DFT results

With PET-OMAD-S (machine-learned potential), we obtain for TaNbSb2O10 in Pm (+1.5% (100) biaxial strain) an average volume per atom of 14 Å3/atom.
With DFT (PBEsol), we obtain for CuTlSSe in Pmm2 an average volume per atom of 23 Å3/atom.
Measurements on Sn (I41/amd) find a volume of 27.06 Å³/atom (298 K, diffraction). With DFT-LDA, we obtain for Sn in P6_3/mmc an average volume per atom of 33 Å3/atom.
Calculations on ordered CdSe0.5Te0.5 in P3m1 (+2.4% (0001) biaxial strain) with PET-OMAD-S+D3(BJ) (machine-learned potential) yield an average volume per atom of 31 Å3/atom.